| Crystal | Symmetry | System | Functional | Remark | Result | lab value |
|---|---|---|---|---|---|---|
| In2Ga3As4Sb | I-4m2 | - | optB88-vdW | doubtful: it includes the strain energy of another functional's geometry | formation energy -0.21 eV atom⁻¹ | - |
| 2H-VTe2 | - | - | vdW-DF2 | - | lowest optical phonon frequency at Γ (imaginary shown as negative) 15.31 cm^-1 | - |
| MgSbS2Cl | C2/m | - | HSE06 hybrid DFT | - | formation energy -1.06 eV atom⁻¹ | - |
| ordered RuCuZn1.5Cd0.5 | Fmmm | biaxially strained by +1% in the (001) plane | AM05 | - | average DOS within approximately ±0.2 eV of the Fermi level 0.412 states/eV per atom; strain energy per atom 2.459 meV/atom; average in-plane stress (tensile positive) 2.857 GPa | - |
| IrSc2Mg | Fm-3m | - | r2SCAN meta-GGA | - | volume 18.5 Å^3/atom | - |
| CoTa4Si | I422 | +1.6% [110] uniaxial strain, lateral dimensions fixed | PET-OMat-S (machine-learned potential) | - | strain energy per atom 4.058 meV/atom; uniaxial stress (tension positive) 5.031 GPa | - |
| HfMnCl6 | R-3 | - | GGA-PBEsol | without LO-TO splitting | highest Γ-point phonon frequency 340 cm^-1 | - |
| CuPdAsO | P4/nmm | - | MACE-MPA-0 (machine-learned potential) | - | isotropic shear modulus μ (Hill approximation) 14.01 GPa; E_Hill 38.65 GPa; elastic tensor component C11 113.4 GPa; elastic tensor component C12 79.90 GPa; elastic tensor component C13 33.51 GPa; elastic tensor component C33 46.00 GPa | - |
| H2AlBr5 | P1 | - | HSE06+D3(BJ) | - | formation energy -0.90 eV atom⁻¹ | - |
| SnMn3Sc2 | C2/m | - | HISS | - | net magnetization 1.88 Bohr magnetons per atom | - |
| ReBa2H7 | Cm | - | vdW-DF-cx | - | formation energy -0.54 eV atom⁻¹ | - |
| AlKS2 | C2/c | - | r2SCAN meta-GGA | - | volume 26.8 Å^3/atom | - |
| KHSe | R3m | - | r2SCAN meta-GGA | - | elastic tensor component C13 9.25 GPa; elastic tensor component C33 18.08 GPa; elastic tensor component C44 10.43 GPa; polycrystalline Poisson's ratio ν (Hill average) 0.316; polycrystalline longitudinal sound velocity 2.946 km s⁻¹; transverse sound velocity v_t of the polycrystalline aggregate 1.528 km s⁻¹ | - |
| In2IrLi | Fm-3m | - | GGA-PBEsol | - | volume 16.7 Å^3/atom | volume 16.88 Å³/atom (diffraction) |
| PbIrNb | F-43m | - | GGA-PBEsol | - | lowest optical phonon frequency at Γ (imaginary shown as negative) 157.7 cm^-1 | - |
| MgPt7 | Fm-3m | - | PET-OMat-S (machine-learned potential) | without LO-TO splitting | highest Γ-point phonon frequency 269 cm^-1 | - |